Computed values

crystal, symmetry, case, experimental value, method, remark, result
Co5Pt4Ni, P3m1, -, -, EAM (force field), -, elastic constant C44 59.59 GPa; Poisson's ratio (Hill average) 0.371; longitudinal speed of sound in a polycrystal 4.393 km/s; transverse speed of sound in a polycrystal 1.988 km/s; elastic Debye temperature 287.1 K
ordered In0.25Ga0.75P, P-4m2, -, -, GW (G0W0@PBE), -, theoretical smallest direct gap 1.996 eV
Cu8Ru, I4/mmm, -, -, MACE-MPA-0 (machine-learned potential), -, volume 12.3 Å³/atom
ThSnTe3, P21/m, -, -, r2SCAN, -, hole mass (harmonic mean over directions) 0.640 m_e; shear modulus (Hill average) 22.49 GPa; Young's modulus (Hill average) 54.88 GPa; Poisson's ratio (Hill average) 0.220; longitudinal speed of sound in a polycrystal 2.990 km/s
ordered Sn0.3Si0.7, Cm, -, -, HSE06, -, theoretical smallest direct gap 1.048 eV
Ni2SSe2, R-3m, under 3 GPa, -, LDA, -, volume 14.9 Å³/atom
InSb (indium antimonide), Cmcm, [010]–[100] shear strain: +1.5%, "unstrained InSb (sphalerite, F-43m): band gap = 0.17 eV (300 K, direct)", PBEsol, -, theoretical band gap 0.00 eV
Ba2LaRuO6, R-3, -, Ba2LaRuO6 (P-1): volume = 15.59 Å³/atom (diffraction), r2SCAN, -, volume 15.7 Å³/atom
CuPS3, P42/mnm, under 1 GPa, "CuPS3 (P42/mnm) at ambient pressure: band gap = 2.2 eV (298 K, UV-vis diffuse reflectance)", N12-SX, -, theoretical band gap 2.37 eV
Pb6SnSSe6, R3m, -, -, r2SCAN, doubtful, electron effective mass 0.15 m_e
defect chalcopyrite cobalt thiogallate, -, moments aligned ↑↑↓, -, PBEsol+SOC, -, "largest spin moment on one atom 2.103 μB; largest orbital moment on one atom, in size 0.144 μB; energy relative to the parallel start -9.872 meV per Co atom"
Pb2Hg3SSe4, R3m, -, -, HSE06, "doubtful: the cells may differ in a second way, such as a distortion that only some of them made, so their differences needn't come from the stated change", theoretical smallest direct gap 1.146 eV
CrAu5, C2/m, "+2% [001] uniaxial strain, lateral dimensions fixed", -, PBEsol, -, magnetic moment 0.00 μB/atom
VSn2S4Se2, P-3m1, -, -, r2SCAN+D3(BJ), -, formation energy -0.61 eV/atom
SrGeV2O8, P-3, -, -, PBEsol, -, volume 13.7 Å³/atom
FeCoNi3, Imm2, -, -, PET-OMat-S (machine-learned potential), -, volume 11.0 Å³/atom
CrB-type LaGa, Cmcm, -, -, r2SCAN, -, density of states within about 0.2 eV of the Fermi level 0.762 states/eV per atom; mean Fermi velocity 2.309 10⁵ m/s
RuNi3Al4, P4/mmm, -, -, MACE-MPA-0 (machine-learned potential), -, lowest optical phonon at the zone centre (negative if imaginary) 129.1 cm⁻¹
Fe2Co2Al3Si, P4/mmm, -1% uniaxial strain along [001], -, SevenNet-0 (machine-learned potential), -, "energy relative to the unstrained cell 0.721 meV/atom; uniaxial stress, positive in tension -2.045 GPa"
CuAlO2 (copper aluminum oxide), C2, -, CuAlO2 (R-3m): volume = 10.04 Å³/atom (diffraction), PBEsol, -, volume 10.9 Å³/atom
SrSnO3 (strontium stannate), Imma, under uniaxial strain of +1.2% in the [010] direction, -, PBEsol+D3(BJ), -, "energy relative to the unstrained cell 1.268 meV/atom; uniaxial stress, positive in tension 2.521 GPa"
Fr2CuCl5, P4/mmm, "+1.5% biaxial strain parallel to (001), zero out-of-plane strain", -, r2SCAN, -, mean distance to the nearest neighbour 2.675 Å; shortest distance from Cl to its first shell of neighbours 2.289 Å; longest distance from Cl to its first shell of neighbours 2.575 Å
NbSn2Se4Te2, P3m1, -, -, LDA, -, density of states within about 0.2 eV of the Fermi level 0.455 states/eV per atom
ZnSnP14, Pnma, under uniaxial strain of +3% in the [010] direction, unstrained ZnSnP14 (Pnma): band gap = 1.6 eV, WC, "doubtful: the k-points may have missed a band edge, or a crossing of bands", theoretical smallest direct gap 1.048 eV
CoCr2SnO6, R3, -, -, r2SCAN, -, volume 10.5 Å³/atom
AuCdGa2, Cmcm, -, -, r2SCAN, -, formation energy -0.11 eV/atom
V3FeAl2C2, P3m1, "(0001) biaxial strain, ε = +1%", -, PBEsol, -, volume 11.6 Å³/atom
Co3Al2B2, Cmmm, -, -, PBEsol+SOC, -, density of states within about 0.2 eV of the Fermi level 0.650 states/eV per atom
Co3GaAl2In, C2/m, "(001) biaxial strain, ε = -1.5%", -, PBEsol, -, lattice constant a 5.702 Å; lattice constant b 8.129 Å; lattice constant c 4.899 Å; density 7.295 g/cm³; mean distance to the nearest neighbour 2.454 Å; shortest distance from Ga to its first shell of neighbours 2.449 Å
Mn2Zn2N, P4/mmm, -, -, PBEsol, -, density 6.946 g/cm³; mean distance to the nearest neighbour 2.086 Å; lattice constant a 4.128 Å; lattice constant c 3.572 Å; mean distance from the Zn site to its 2 nearest neighbours 2.064 Å
Co2In, P63/mmc, -, -, OFR2, -, formation energy 0.32 eV/atom
Au2HfSe3, C2/m, -, -, HSE06, -, density 9.266 g/cm³; mean distance to the nearest neighbour 2.534 Å; lattice constant a 19.40 Å; lattice constant b 3.973 Å; lattice constant c 7.545 Å; β of the conventional cell 94.16 °